crystal	space group	case	expt.	method	remark	result
PbAs2S2Te2	R3m	-	-	rev-vdW-DF2	-	V/N 24.9 Å3/atom
Pt2 Se1 Te3	Pm	-	-	r2SCAN	doubtful: it includes the strain energy of another functional's geometry	ΔE vs. Cm order -0.939 meV/atom
Ti2Al3C4	P63/mmc	+0.5% biaxial strain in the (11-20) plane	-	PBE	-	perpendicular strain ε<sub>⊥</sub> along the (11-20) normal -0.274 %
Al1 B1 N2	P3m1	-	-	PBE	-	calculated minimum vertical band gap 5.021 eV
Cs2 Fe1 S2	Ibam	-	-	LDA	-	net magnetization 0.76 μB/atom
HfTiB2	P21/m	-1% biaxial strain in the (001) plane	-	LDA	-	V/N 11.2 Å3/atom
Si5 Sn1	I-4m2	-	-	PET-OMat-S (machine-learned potential)	-	G<sub>Hill</sub> 46.96 GPa; isotropic Young's modulus in the Voigt–Reuss–Hill (VRH) scheme 116.6 GPa; elastic stiffness coefficient c<sub>11</sub> 145.6 GPa; elastic stiffness coefficient c<sub>12</sub> 29.40 GPa; elastic stiffness coefficient c<sub>13</sub> 51.72 GPa; elastic stiffness coefficient c<sub>33</sub> 121.1 GPa
Be3ZnO3Se	Pm	+1.5% uniaxial strain along [100], other dimensions held	-	HSE06@PBE	-	calculated band gap 1.15 eV
indium oxide	P-3m1	-	In2O3 (Ia-3): refractive index 1.95 (at 1250 nm); In2O3 (bixbyite, Ia-3): electronic permittivity 4.6	PBE	doubtful	mean high-frequency relative permittivity 5.848; n<sub>∞</sub> (orientational average) 2.418
layered hexagonal AlN	P63/mmc	-	AlN (F-43m): smallest direct gap 5.93 eV (film, spectroscopic ellipsometry)	GW (G0W0@PBE)	-	calculated minimum vertical band gap 4.801 eV
magnesium germanium nitride	P3m1	+3% biaxial strain in the (0001) plane	-	PBEsol	-	ΔE vs. the undeformed cell 19.17 meV/atom; average in-plane normal stress (+ tensile, − compressive) 8.216 GPa
O3 Ti1 Y1	Pm-3m	-	-	PBE	-	electronic density of states near the Fermi level (within about 0.2 eV) 0.383 states/eV per atom
Ga2 P1 Sb1	P-4m2	-	-	HSEsol	-	calculated minimum vertical band gap 0.834 eV
CaPb2	P63/mmc	-	-	rev-vdW-DF2	-	calculated band gap 0.00 eV
tin selenide	-	2D sheet, +2% biaxial strain in its plane	-	SevenNet-0 (machine-learned potential)	-	ΔE vs. the undeformed cell 4.568 meV/atom; average in-plane stress (tensile positive) 0.714 N/m
β-iron monoboride	Pnma	+2.4% biaxial strain in the (100) plane, other dimensions held	unstrained FeB (Pnma): ordered moment 1.1 μB (for Fe, 4 K, magnetisation)	PBE	-	electronic density of states near the Fermi level (within about 0.2 eV) 0.877 states/eV per atom; spin polarisation near the Fermi level -64.90 %; maximum atom-resolved spin moment 1.283 μB; average in-plane normal stress (+ tensile, − compressive) 14.40 GPa